LDA gives Mn2FePd9 (space group P4/mmm) (same cell size and shape as Mn2FeNi9) a net magnetic moment of 0.94 μB per atom.

LDA gives MnFeCo3Ni3 (space group P-4m2) (at 12 GPa) a net magnetic moment of 1.11 μB per atom.

HSE06 gives Ba2TiRuO6 (space group P4/mmm) (-1.5% biaxial strain in the (001) plane) (remark: doubtful) a net magnetic moment of 0.20 μB per atom.

WC gives MnCoPt3Ni3 (space group P-4m2) (-1.5% (001) biaxial strain) a net magnetic moment of 0.02 μB per atom.

PBE gives NbTi3O8 (space group C222) (+3% shear strain between [100] and [010]) a net magnetic moment of 0.04 μB per atom.

PBE predicts that FeCoPtNi (space group Pmmm) has a net magnetic moment of 1.40 μB per atom. When Fe0.25Co0.25Ni0.25Pt0.25 (alloy, Fm-3m) is measured, the saturation moment per atom is 1.456 μB (50 K, isothermal magnetization curve).

PBE gives Na2CrFeF6 (space group C2/m) a net magnetic moment of 0.75 μB per atom.

PBEsol predicts that CuAlCr4S8 (space group F-43m) (+1% (111) biaxial strain) has a net magnetic moment of 0.85 μB per atom.

PBE predicts that TiVO4 (space group I-4m2) (+1.2% (001) biaxial strain) has a net magnetic moment of 0.16 μB per atom.

PBEsol predicts that IrCoAl2 (space group P4/mmm) has a net magnetic moment of 0.05 μB per atom.

PBEsol predicts that MnB2 (space group P6/mmm) ((0001) in-plane biaxial strain of +3%, no out-of-plane cell relaxation) has a net magnetic moment of 0.00 μB per atom. When unstrained MnB2 (AlB2 type, P6/mmm) is measured, the saturation moment per atom is 0.0633 μB.

PBE predicts that KCrSe2 (space group R-3m) (+1% (0001) biaxial strain) has a net magnetic moment of 0.75 μB per atom. In experiments on unstrained KCrSe2 (R-3m), the saturation moment per atom is 0.6825 μB (in a saturating field, 2 K, vibrating-sample magnetometry).

PBE predicts that WVO4 (space group Cmmm) (uniaxial strain ε = -2% along [100]) has a net magnetic moment of 0.00 μB per atom.

optB86b-vdW gives V2Te3 (space group R-3) (+2% (0001) biaxial strain) a net magnetic moment of 0.81 μB per atom.

PBE predicts that MnPd3 (space group Pm-3m) (same cell size and shape as MnNi3) has a net magnetic moment of 0.97 μB per atom.

PBE predicts that Ni3Cu (space group I4/mmm) (+3% uniaxial strain along [110], other dimensions held) has a net magnetic moment of 0.40 μB per atom.

PBE predicts that FeCoNi (space group I4mm) (-2% biaxial strain in the (100) plane) has a net magnetic moment of 1.62 μB per atom. When unstrained Fe0.333Co0.333Ni0.333 (alloy, Fm-3m) is measured, the saturation moment per atom is 1.702 μB (5 K, SQUID magnetometry).

LDA gives CoAg3Cu2 (space group P4mm) (P = 1.5 GPa) a net magnetic moment of 0.25 μB per atom.

PW91 gives TmHg (space group Pm-3m) a net magnetic moment of 0.64 μB per atom.

PBE+U gives Ni2PbSb3O8 (space group Ama2) a net magnetic moment of 0.01 μB per atom.

PBE gives FeNi (space group Pm-3m) a net magnetic moment of 1.77 μB per atom. When Fe0.5Ni0.5 (alloy, Fm-3m) is measured, the saturation moment per atom is 1.56 μB (single crystal, 300 K, disordered, volume magnetization).

PBEsol predicts that Heusler FeCo2In (space group Fm-3m) has a net magnetic moment of 1.27 μB per atom.

PBE predicts that Heusler VNi2Sn (space group Fm-3m) (remark: doubtful) has a net magnetic moment of 0.18 μB per atom.

PBE gives FeBC (space group P-6m2) a net magnetic moment of 0.91 μB per atom.

HSE06 gives ZrMoS4 (space group P2/m) a net magnetic moment of 0.28 μB per atom.

PBE predicts that AlBi2FeO6 (space group R3) (on the lattice of ScBi2FeO6) has a net magnetic moment of 0.50 μB per atom.

r2SCAN gives Sr4Cr6TeO16 (space group C2) a net magnetic moment of 0.00 μB per atom.

PBEsol gives Pb2HfRuO6 (space group I4/m) (-2.4% (110) biaxial strain) a net magnetic moment of 0.20 μB per atom.

LDA predicts that MnPt2Al (space group Fm-3m) has a net magnetic moment of 1.02 μB per atom.

WC predicts that Ti6Co3Al7 (space group Pmm2) (at 15 GPa) has a net magnetic moment of 0.00 μB per atom.

HSE06 predicts that cubic SrRuO3 (space group Pm-3m) (at 10 GPa) has a net magnetic moment of 0.40 μB per atom. In the lab, SrRuO3 (orthorhombic perovskite, Pnma) at ambient pressure shows a saturation moment per atom of 0.28 μB.

PBEsol predicts that EuB6 (space group Pm-3m) has a net magnetic moment of 0.97 μB per atom. Measurements on it find a saturation moment per atom of 1 μB (cubic hexaboride).